At the SevenNet-0 (machine-learned potential) level, orthorhombic La2Pt2Zn [#71] (remark: doubtful: it relaxed to a cell whose proportions differ from the given one's by over 8%) shows a volume of 23.3 Å³ per atom.
According to HISS, cubic CoRh7 [#225] (remark: not the ground state) has a lowest optical phonon at the zone centre (negative if imaginary) of 129.2 cm⁻¹.
At the PET-OMat-S (machine-learned potential) level, tetragonal ordered Hg0.5Zn0.5Te [#115] (biaxially strained by +3% in the (001) plane) shows a mean lattice thermal conductivity at 300 K of 1.623 W/(m K), a lattice thermal conductivity across the c axis at 300 K of 1.881 W/(m K), a lattice thermal conductivity along the c axis at 300 K of 1.108 W/(m K) and a mean lattice thermal conductivity at 300 K with a single isotope of each element of 1.633 W/(m K).
According to HISS, cubic AgCu [#221] has a volume of 15.0 Å³ per atom.
According to r²SCAN, cubic Sr2RuH6 [#225] has a mean electron effective mass of 0.71 electron masses.
At the PET-OMat-S (machine-learned potential) level, tetragonal Fe3SnAl2 [#123] (at the lattice parameters of Fe3GaAl2) shows a lowest optical phonon at the zone centre (negative if imaginary) of 147.2 cm⁻¹.
At the PBEsol level, AgCu2AsSe4 [Pmn21] (on the lattice of AgCu2AsS4) (remark: without LO-TO splitting) shows a highest zone-center phonon frequency of 203 cm⁻¹.
At the LDA level, tetragonal ZnGeP2 [#115] (biaxially strained by +1% in the (001) plane) shows a volume of 19.6 Å³ per atom. As measured, unstrained ZnGeP2 (I-42d) has a volume of 20.05 Å³/atom (diffraction).
According to rVV10, Y4TeSe3At4 [Cm] has a formation energy of -1.51 eV per atom.
At the PBEsol+DMFT level, trigonal MoGaN2 [#156] shows a largest lasting moment of a d shell in the paramagnet of 0.241 μB, a largest instantaneous moment of a d shell of 1.789 μB and a mass enhancement of the quasiparticles of 1.173.
According to PBEsol, Zn3PCl2I [Pm] has a volume of 25.4 Å³ per atom.
At the HSE06+D3 level, Se5S3 [P1] (at 4 GPa) shows a volume of 23.4 Å³ per atom.